With r²SCAN+D3(BJ)-ATM, we obtain for O6 Pt1 Sr1 W1 in P312 an E_form of -2.03 eV/atom.

With LDA, we obtain for Ag1 Al2 Cu2 in P3m1 an E_form of -0.14 eV/atom.

Calculations on Mg3Zn3SnO8 in C2/m with r²SCAN yield an E_form of -2.12 eV/atom.

With PBEsol, we obtain for As1 Ga1 S1 Se3 in P1 an E_form of -0.20 eV/atom.

Calculations on Ca1 Cu4 Rh1 in F-43m with WC yield an E_form of -0.08 eV/atom.

Calculations on Bi1 Br1 Ca1 Mg1 in R-3m with PBEsol+D3 (remark: doubtful: it relaxed to a cell whose proportions differ from the given one's by over 8%) yield an E_form of -1.27 eV/atom.

With r²SCAN, we obtain for Al3 Cu2 Pt1 Ru2 in Cmm2 an E_form of -0.37 eV/atom.

Calculations on Ir2 Ru4 Ta1 W1 in C2/m with MS-PBEl yield an E_form of -0.30 eV/atom.

Calculations on Cu1 Hf1 Rh2 in P4/mmm with PBEsol yield an E_form of -0.65 eV/atom.

Calculations on BiSbSSe2 in Cm with r²SCAN+D3(BJ) yield an E_form of -0.37 eV/atom.

With r²SCAN, we obtain for K2CaMg2Te4 in C2/m an E_form of -1.36 eV/atom.

Calculations on Rh1 V5 Zn2 in P-4m2 with r²SCAN+SOC yield an E_form of -0.17 eV/atom.

Calculations on Al1 As6 Ga1 In4 in P3m1 with r²SCAN yield an E_form of -0.41 eV/atom.

Calculations on Mg1 S2 Sr1 in P4/mmm with PBEsol+SOC yield an E_form of -1.66 eV/atom.

With HSE06, we obtain for Sr2Al2O5 in C2/m an E_form of -2.97 eV/atom.

With PBEsol, we obtain for ordered In0.8Ga0.2As0.2Sb0.8 in R3m an E_form of -0.09 eV/atom.

Calculations on RaNiBr6 in R-3m with HSE06 yield an E_form of -1.06 eV/atom.

With r²SCAN+D3(BJ), we obtain for rhombohedral yttrium oxide chloride an E_form of -3.51 eV/atom. When YOCl (P4/nmm) is measured, the formation enthalpy is -1005 kJ/mol (powder, 298 K, solution calorimetry in 4 N HCl).

Calculations on C1 Nb2 Si1 in Imm2 with PBEsol yield an E_form of -0.30 eV/atom.

Calculations on HfVAl2 in I4/mmm with r²SCAN yield an E_form of -0.31 eV/atom.

Calculations on O8 Ru1 W3 in Immm with r²SCAN yield an E_form of -1.89 eV/atom.

Calculations on Ni4 Pd1 Pt3 in I4/mmm with PBEsol yield an E_form of -0.06 eV/atom.

With r²SCAN, we obtain for As2 Ba2 Mn1 O2 Zn2 in I4/mmm an E_form of -1.56 eV/atom.

With SevenNet-l3i5 (machine-learned potential), we obtain for Ag2 Ca1 Ge2 in I4/mmm an E_form of -0.31 eV/atom.

Calculations on CsKCa2Sb2 in P4mm with LDA yield an E_form of -0.86 eV/atom.

With LDA, we obtain for ordered Hg0.25Cd0.75S0.25Se0.75 in Cm (remark: doubtful: it includes the strain energy of another functional's geometry) an E_form of -0.46 eV/atom.

With HSE06, we obtain for Ag3 Al2 Au3 in P-62m (remark: doubtful: it includes the strain energy of another functional's geometry) an E_form of -0.25 eV/atom.

With AM05, we obtain for MgZn3STe3 in Pm (remark: doubtful: it includes the strain energy of another functional's geometry) an E_form of -0.54 eV/atom.

With SCAN+rVV10, we obtain for CuSnSb in P3m1 (remark: doubtful: it includes the strain energy of another functional's geometry) an E_form of 0.07 eV/atom.

With LDA, we obtain for AlNiF6 in R-3 (remark: doubtful: it includes the strain energy of another functional's geometry) an E_form of -2.71 eV/atom.

With SevenNet-l3i5+D3(BJ) (machine-learned potential), we obtain for BaCaAsF in P4/nmm an E_form of -2.16 eV/atom.

With HSE06, we obtain for C1 Hf2 in P-3m1 an E_form of -0.73 eV/atom.